{"compound": "Nb2CN", "space_group": "Pmmn", "method": "r2SCAN", "ΔHf [eV per atom]": -0.90}
{"compound": "Bi2(CN2)3", "space_group": "R-3c", "method": "HSE06", "theoretical smallest valence-to-conduction band separation at the same k-point [eV]": 2.92, "theoretical fundamental gap including spin–orbit effects [eV]": 1.84}
{"compound": "ordered Ga0.2Al0.8As", "space_group": "Imm2", "method": "r²SCAN+rVV10", "ΔHf [eV per atom]": -0.57}
{"compound": "MgBeGeSe4", "space_group": "I-4", "system": "temperature: 300, carriers: holes, doping: 19", "method": "strained cells' stresses (r²SCAN+rVV10)", "longitudinal modulus M passed to AMSET [GPa]": 71}
{"compound": "Zn(OH)2", "space_group": "P212121", "method": "G0W0@r²SCAN (with r²SCAN's spin-orbit coupling added)", "theoretical min. direct gap (G0W0, incl. SOC) [eV]": 6.16, "theoretical G₀W₀+SOC gap difference Eg(direct) − Eg(fundamental) [eV]": 0.00}
{"compound": "ScZrCN", "space_group": "P4/mmm", "method": "r2SCAN", "electrical resistivity due to phonon scattering at 300 K in the direction of highest conductivity, calculated with r²SCAN [μΩ-cm]": 14.24, "r2SCAN electrical resistivity anisotropy ratio (max/min)": 1.49, "phonon-limited resistivity at 77 K from the Ziman formula (r2SCAN) [μΩ-cm]": 0.73, "phonon-limited TCR at 300 K [% per K]": 0.51, "Drude mean free time of electrons at 300 K from the r2SCAN functional [fs]": 42.1, "ħω_p (r²SCAN) [eV]": 2.70}
{"compound": "Ti2Cu", "space_group": "I4/mcm", "expt.": "Ti2Cu (I4/mmm): formation enthalpy = -24.6 kJ/mol (calorimetry)", "method": "r2SCAN", "ΔHf [eV per atom]": -0.01}
{"compound": "Hg3RhSe2F5", "space_group": "C2/m", "method": "HSE06", "theoretical smallest valence-to-conduction band separation at the same k-point [eV]": 1.58}